DFT results

tetragonal MgHf2In3 (P4/mmm) by optB86b-vdW => DOS near EF (about ±0.4 eV) 0.548 states/eV per atom
η-Mn3N2 (I4/mmm) by optB86b-vdW => DOS near EF (about ±0.4 eV) 0.648 states/eV per atom, largest atomic spin magnetic moment 2.673 μ_B [observed: ordered moment = 3.4 μB (for Mn, 11 K, neutron powder diffraction)]
tetragonal ordered Y3ZnAl0.5In1.5 (I4mm) by DFT (r2SCAN) => DOS near EF (about ±0.4 eV) 0.536 states/eV per atom
SrPtAgGe2 (F222) by DFT (PBEsol) => DOS near EF (about ±0.4 eV) 0.464 states/eV per atom, Γ-point frequency of the computational cell's topmost phonon branch 210.2 cm-1
orthorhombic CrMo2Si (Ama2) by hybrid DFT (HSE06) => DOS near EF (about ±0.4 eV) 0.421 states/eV per atom, Γ-point frequency of the computational cell's topmost phonon branch 395.1 cm-1, mixing energy relative to Mo3Si and Cr3Si in the Pm-3n structure 55.76 meV atom⁻¹
LaInSiGe (P3m1) by hybrid DFT (HSE06) => DOS near EF (about ±0.4 eV) 0.268 states/eV per atom, Γ-point frequency of the computational cell's topmost phonon branch 298.5 cm-1, mixing energy relative to LaInSi2 and LaInGe2 in the P-3m1 structure 5.569 meV atom⁻¹
triclinic PtPdSe4 (P-1) by DFT (LDA) => DOS near EF (about ±0.4 eV) 0.353 states/eV per atom
trigonal Al3N2Sb (P3m1) by revTPSS (remark: doubtful) => DOS near EF (about ±0.4 eV) 0.201 states/eV per atom
monoclinic MgPd2O3 (C2/m), keeping the MgNi2O3 lattice by hybrid DFT (HSE06) => DOS near EF (about ±0.4 eV) 0.291 states/eV per atom
Ba2Zn (C2/m) by DFT (PBEsol) => DOS near EF (about ±0.4 eV) 0.994 states/eV per atom
trigonal Al3PNSb (P3m1) by DFT (PBEsol) => DOS near EF (about ±0.4 eV) 0.230 states/eV per atom
rhombohedral Ni3In2Sn (R32) by r2SCAN+rVV10 => DOS near EF (about ±0.4 eV) 0.471 states/eV per atom
monoclinic LuWO4 (P2/c), pressure: 20 GPa by r2SCAN+SOC => DOS near EF (about ±0.4 eV) 0.430 states/eV per atom
tetragonal Ni6Ga4AlSn (I4/mmm) by BLYP => DOS near EF (about ±0.4 eV) 0.380 states/eV per atom
tetragonal Ti2CoGa3 (P4/mmm) by r2SCAN+rVV10 => DOS near EF (about ±0.4 eV) 0.609 states/eV per atom, spin polarization near EF -8.95 %, largest atomic spin magnetic moment 0.754 μ_B
ZrScRh10 (C2/m), -0.75% uniaxial strain along [100] by optB88-vdW => DOS near EF (about ±0.4 eV) 1.148 states/eV per atom